Computed values

At the r2SCAN meta-GGA level, orthorhombic SrCaNb₂O₆ (Pmn2₁, no. 31) (uniaxially strained by +0.75% along [010]) shows a lattice parameter a of 7.967 Å, a lattice parameter b of 5.712 Å, a cell parameter along the c axis of 5.597 Å, a density ρ of 5.339 g/cc, an average distance from each atom to its closest neighbor of 2.124 Å and a minimum first-shell coordination distance d_min of Sr of 2.543 Å.
According to HSEsol, tetragonal Ti₃Co₂Cu (P4/mmm, no. 123) (+0.75% shear, axes [001] and [100]) has a calculated E_gap of 0.00 eV.
At the DFT (PBEsol) level, tetragonal Cd₃Mg₂S₃Te₂ (I-4m2, no. 119) shows an elastic stiffness c33 of 56.24 GPa, an elastic stiffness c44 of 20.20 GPa, a Poisson's ratio νH in the Hill approximation of 0.364, a polycrystalline P-wave velocity of 3.965 km/s, a S-wave velocity of the polycrystalline material of 1.833 km/s and a Debye temperature ΘD from the average sound velocity of 203.4 K.
At the rMS-RPBEl level, orthorhombic Rb₂Ag₂HfSe₄ (C222, no. 21) shows an E_f of -0.97 eV/atom.
According to EAM (force field), orthorhombic Ni₂AgCu₄ (Imm2, no. 44) has a B0 of 123 GPa.
At the r2SCAN meta-GGA level, Hf3Nb3Ir2 (Pmm2) shows a density of states within about 0.2 eV of the Fermi energy of 0.816 states/eV per atom, a modulus of rigidity (Hill average) of 71.81 GPa, a Young's modulus (Voigt–Reuss–Hill average) of 191.7 GPa, a Poisson's ratio νH in the Hill approximation of 0.335, a polycrystalline P-wave velocity of 4.577 km/s and a S-wave velocity of the polycrystalline material of 2.280 km/s.
According to HSE06 hybrid DFT, rhombohedral GaAl₄P₄As (R3m, no. 160) (+1.2% shear, axes [0001] and [11-20]) has a calculated E_gap of 2.04 eV.
At the DFT (PBEsol) level, Co2AuCuSn4 (P-3m1) shows a B0 of 118 GPa.
At the r2SCAN meta-GGA level, monoclinic Ni₇Zn₃ (C2/m, no. 12) (remark: doubtful: it includes the strain energy of another functional's geometry) shows an E_f of -0.13 eV/atom.
At the HSE06+D3 level, triclinic CH₃N₃O₂Se (P-1, no. 2) (lattice fixed to that of CH₃N₃O₂S) shows an electron effective mass of 3.38 m_e.
At the DFT (PBEsol) level, BaFeSb2O6 (R3) shows a frequency of the lowest Γ-point optical mode (negative values denote imaginary frequencies) of 77.97 1/cm.
According to r2SCAN meta-GGA, tetragonal ScBiTe (P4/nmm, no. 129) has an E_f of -0.85 eV/atom.
At the r2SCAN meta-GGA level, tetragonal La₂YAg (I4/mmm, no. 139) shows an E_f of -0.13 eV/atom.
According to r2SCAN+D3(BJ), C4H10N2O4 (P21/c) has an E_f of -0.65 eV/atom. Measurements on it find a formation enthalpy of -528.4 kJ/mol for C2H5NO2 (298.15 K, Active Thermochemical Tables evaluation).
At the DFT (PBEsol) level, trigonal Pb₃P₂Se₆ (P-3, no. 147) (uniaxially strained by -2% along [1-100]) shows a reciprocal of the direction-averaged inverse hole effective mass of 0.290 m_e, a strain energy per atom of 0.678 meV atom⁻¹ and a uniaxial normal stress (compression negative) of -0.376 GPa.
At the SCAN level, monoclinic K₄NaLiB₂P₄ (Cm, no. 8) (under 3 GPa) shows a strong optical absorption onset E_onset at 10 μm⁻¹ of 2.654 eV, an optical reflectance for 589 nm light of 21.03 %, a n at 589 nm of 2.694, a k at 589 nm of 0.000, a n at 193 nm of 1.822 and a k at 193 nm of 1.207.
According to r2SCAN+D3(BJ)-ATM, monoclinic Sr₂Zr₃O₈ (C2/m, no. 12) (under 4 GPa) has an electron effective mass of 1.24 m_e.
According to HSE06 hybrid DFT, Cd4SSeTe2 (P-4m2) has a calculated lowest direct bandgap of 1.433 eV.
According to PET-OMat-S (machine-learned potential), CoIn8 (P-62m) (remark: without LO-TO splitting) has an ω_max(Γ) of 154 1/cm.
At the r2SCAN meta-GGA level, hexagonal WCu₅ (P-62m, no. 189) shows a density of states within about 0.2 eV of the Fermi energy of 0.374 states/eV per atom.
At the PET-OMat-S (machine-learned potential) level, monoclinic CsTlIn₂ICl₃ (Pm, no. 6) (remark: doubtful: it relaxed to a cell whose proportions differ from the given one's by over 8%) shows a frequency of the lowest Γ-point optical mode (negative values denote imaginary frequencies) of 17.41 1/cm.
At the WC level, thortveitite-type Lu₂Si₂O₇ shows a calculated lowest direct bandgap of 4.657 eV. When it is measured, the optical gap is 7.15 eV (10 K, exciton peak in synchrotron VUV luminescence excitation).
According to r2SCAN meta-GGA, LiAgC2 (P-6m2) (+1.5% biaxial strain in the (0001) plane) has an electron effective mass of 0.34 m_e.
At the DFT (PBEsol) level, trigonal Mo₂Ru₃ (P3m1, no. 156) (under 8 GPa) shows a calculated E_gap of 0.00 eV.